{"compound": "RuPdNiSi₆", "space_group": "P3m1", "method": "PW91", "mean atomic volume [Å³ per atom]": 15.1}
{"compound": "zinc-blende TiN", "method": "GFN1-xTB (tight binding)", "mean atomic volume [Å³ per atom]": 10.5, "observed": "TiN (Fm-3m): volume = 9.49 Å³/atom (diffraction)"}